## Cs2V5O13 [I4mm]
HSE06 results
cell parameter a: 7.880 Å
c: 12.30 Å
lab value: a = 7.762, c = 11.74 Å (tetragonal, X-ray diffraction)

## Au12Pd3V [P4/mmm], Pd-site Cu (Cu_Pd) (site 2 of 2), 1 in 6
r2SCAN results
cell parameter a: 4.043 Å
c: 16.43 Å
average bond length at the dopant site (12 nearest neighbors): 2.857 Å
volume change per atom: -0.436 %

## NbS7SeW3 [P3m1], Se-site Br (BrSe), 1 in 4
rev-vdW-DF2 results
cell parameter a: 3.218 Å
c: 24.88 Å
average bond length at the dopant site (3 nearest neighbors): 2.645 Å
volume change per atom: 0.115 %

## Ni3Ta [P63/mmc]
r2SCAN results
cell parameter a: 5.089 Å
c: 4.272 Å

## Ti3Fe2Pd [P4/mmm]
r2SCAN results
cell parameter a: 2.893 Å
c: 9.783 Å
density: 7.336 g/cm^3
avg. NN distance rNN: 2.575 Å
closest atom–atom distance: 2.530 Å

## gamma-trisilicon tetranitride [Fd-3m]
r2SCAN results
cell parameter a: 7.731 Å
lab value: a = 7.8 Å (γ, powder, X-ray diffraction)

## NaLiBa2H6 [P4/mmm], Cd substituting for Na, 1 in 4
r2SCAN results
cell parameter a: 4.123 Å
c: 8.255 Å
average bond length at the dopant site (6 nearest neighbors): 1.995 Å
volume change per atom: 0.113 %

## Cl4Cs2F2Mn [I4/mmm]
r2SCAN results
cell parameter a: 6.941 Å
c: 10.38 Å

## BaLaTe2 [P4/mmm]
r2SCAN results
cell parameter a: 4.769 Å
c: 6.737 Å

## AlO6Sc2V [R3], Al-site Zn (Zn_Al), 1 in 4
r2SCAN results
cell parameter a: 5.144 Å
c: 13.68 Å
average bond length at the dopant site (6 nearest neighbors): 2.105 Å
volume change per atom: 1.260 %

## SrTaIr [P4/nmm]
r2SCAN results
cell parameter a: 4.522 Å
c: 7.542 Å

## delta′-NbN [P63/mmc], La substituting for Nb, 1 in 18
r2SCAN results
cell parameter a: 3.009 Å
c: 5.603 Å
average bond length at the dopant site (6 nearest neighbors): 2.399 Å
volume change per atom: 3.080 %

## Si4Sn [Cm], Si-site B (BSi) (site 2 of 5), 1 in 24
r2SCAN results
cell parameter a: 6.842 Å
b lattice parameter: 19.91 Å
c: 3.941 Å
average bond length at the dopant site (4 nearest neighbors): 2.089 Å
volume change per atom: -3.107 %

## CoPt3 [I4/mmm], Fe substituting for Co, 1 in 8
PBEsol results
cell parameter a: 3.827 Å
c: 7.704 Å
average bond length at the dopant site (12 nearest neighbors): 2.714 Å
volume change per atom: 0.229 %

## In3Al5PAs7 [Pm]
r2SCAN results
cell parameter a: 7.114 Å
b lattice parameter: 4.109 Å
c: 13.61 Å

## tetragonal YC2 [I4/mmm], Lu substituting for Y, 1 in 8
r2SCAN results
cell parameter a: 3.660 Å
c: 6.169 Å
average bond length at the dopant site (10 nearest neighbors): 2.592 Å
volume change per atom: -1.100 %

## InGa5As4Sb2 [P3m1], Zn substituting for Ga (site 5 of 5), 1 in 15
r2SCAN results
cell parameter a: 4.156 Å
c: 20.54 Å
average bond length at the dopant site (4 nearest neighbors): 2.537 Å
volume change per atom: -0.529 %

## tetragonal strontium titanium trioxide [I4/mcm], Sr-site La (LaSr), 1 in 8
PBEsol results
cell parameter a: 5.488 Å
c: 7.820 Å
average bond length at the dopant site (12 nearest neighbors): 2.710 Å
volume change per atom: 0.161 %

## indium metal (In) [Im-3m]
r2SCAN results
cell parameter a: 3.766 Å

## OsSi3Th [I4mm]
r2SCAN results
cell parameter a: 4.242 Å
c: 9.951 Å

## CsCl-type iron monoaluminide, Fe-site Sn (SnFe), 1 in 16
r2SCAN results
remark: doubtful
cell parameter a: 2.945 Å
average bond length at the dopant site (8 nearest neighbors): 2.732 Å
volume change per atom: 10.31 %

## Mg2N4SiSn [I-4], under -1.5% of biaxial strain in the (001) plane
PBEsol results
cell parameter a: 4.642 Å
c: 8.974 Å

## Li6UO6 [R-3m]
PBEsol results
cell parameter a: 8.352 Å
c: 7.359 Å
lab value: a = 8.338, c = 7.352 Å (diffraction)

## AuCa5Si2 [Fmmm], Si-site Ga (GaSi), 1 in 8
PBEsol results
cell parameter a: 10.64 Å
b lattice parameter: 10.71 Å
c: 14.88 Å
⟨dNN⟩ at the dopant site: 2.458 Å
volume change per atom: 0.544 %

## AuInLaPd [R3m], Au-site Li (LiAu), 1 in 8
r2SCAN results
cell parameter a: 4.761 Å
c: 14.16 Å
average bond length at the dopant site (10 nearest neighbors): 3.076 Å
volume change per atom: -0.068 %

## Hf2Ni9As [P4/mmm], P substituting for As, 1 in 4
r2SCAN results
cell parameter a: 3.654 Å
c: 10.83 Å
average bond length at the dopant site (12 nearest neighbors): 2.484 Å
volume change per atom: -0.590 %

## SrAg2Si2 [I4/mmm]
r2SCAN results
cell parameter a: 4.388 Å
c: 10.49 Å
lab value: a = 4.38, c = 10.48 Å (ThCr2Si2 type, X-ray diffraction)

## VPt3S2Se6, sheet
HSE06 results
cell parameter a: 3.609 Å
b lattice parameter: 12.18 Å
out-of-plane distance between the outermost atoms: 3.124 Å

## AlMoRu [I4mm], Al-site Zn (ZnAl), 1 in 9
r2SCAN results
cell parameter a: 2.958 Å
c: 9.725 Å
average bond length at the dopant site (14 nearest neighbors): 2.826 Å
volume change per atom: 0.065 %

## gray antimony (Sb), substitutional Li dopant (LiSb), 1 in 32
r2SCAN results
cell parameter a: 4.295 Å
c: 11.78 Å
average bond length at the dopant site (6 nearest neighbors): 3.137 Å
volume change per atom: -0.669 %

## 6H-ZnS [P63mc], As substituting for Zn (site 2 of 3), 1 in 24
r2SCAN results
cell parameter a: 3.817 Å
c: 18.86 Å
average bond length at the dopant site (4 nearest neighbors): 2.571 Å
volume change per atom: 1.316 %

## Cd5MgTe7Zn [R3m], Te-site Se (SeTe) (site 5 of 7), 1 in 21
r2SCAN results
cell parameter a: 4.566 Å
c: 78.45 Å
average bond length at the dopant site (4 nearest neighbors): 2.665 Å
volume change per atom: -0.996 %